crystal	symmetry	case	functional	remark	computed energy band gap [eV]	measured
gallium monoarsenide	-	-	r2SCANh	-	1.49	band gap 1.4 eV (300 K)
PrCOB	#8	-	HSE06+D3	4f levels left out	6.21	-
dilithium metasilicate	#36	on the r2SCAN structure	DD-r2SCANH	-	9.62	-
skutterudite rhodium triantimonide	-	-	HSEsol	-	0.25	-
B3 beryllium selenide	-	-	r2SCANh	-	3.65	band gap 4.2 eV
titanium trisulphide	#11	on the r2SCAN+rVV10 structure	hybrid DFT (HSE06)	-	1.08	optical gap 1.07 eV (at an unstated temperature, from the photocurrent's spectrum, on interconnected ribbons)
SrBi2O6	P-31m	on the r2SCAN structure	LAK	-	1.82	optical gap 1.93 eV (diffuse reflectance)
Li2In2SiS6	Cc	-	hybrid DFT (HSE06)	-	3.32	band gap 3.61 eV (powder)
CdI2-type MgI2	P-3m1	-	hybrid DFT (HSE06)	-	4.61	-
perovskite samarium scandium oxide	-	-	BEEF-vdW	4f levels left out	4.41	SmScO3 (Pnma): optical gap 5.55 eV (from extrapolating the direct absorption edge, at an unstated temperature, by spectroscopic ellipsometry, on a film)
FeV2O4	Fd-3m	-	HSE06+D3	D3 may have made this false	2.01	-
indium sesquitelluride	#44	-	HSE06+D3	-	1.01	In2Te3 (α, F-43m): band gap 1.12 eV (thermal gap, Hall effect)
scandium trichloride	#148	-	optB86b-vdW	-	3.60	-
thallium cadmium tin selenide (Tl₂CdSnSe₄)	#121	on the r2SCAN+rVV10 structure	DD-RSH-CAM with spin-orbit coupling	-	1.01	band gap 1.32 eV (300 K, optical absorption)
Li₂MoO₃(TeO₃)	#14	-	rVV10	-	2.87	-
pyrite-type manganese diselenide	-	on the r2SCAN structure	G₀W₀@r2SCAN	-	1.41	-